Calculated properties

Within HSE06+D3, chalcopyrite CuGaS2 (remark: of the electrons alone, at long wavelengths) is found to have an optical index n of 2.52 and a birefringence Δn of 0.00451. Measurements on it find a refractive index of 2.67 (chalcopyrite) and a size of the birefringence of 0.0057 (ne < no). Mg3Cd [P63/mmc, #194] was studied in LDA, where its longitudinal sound velocity equals 4.60 km/s, its shear-wave speed equals 2.53 km/s and its TD equals 307 K. Measurements on it find a Debye temperature of 290 K. RbSb [P212121, #19] was studied in PBE0, where its formation energy equals -0.51 eV per atom. As measured, RbSb (P212121) has a formation enthalpy of -100 kJ/mol, or -0.5182 eV/atom (298.15 K, National Bureau of Standards selected value). Within r2SCAN0, AlCl3 [C2/m, #12] is found to have a calculated minimum direct energy gap of 8.06 eV.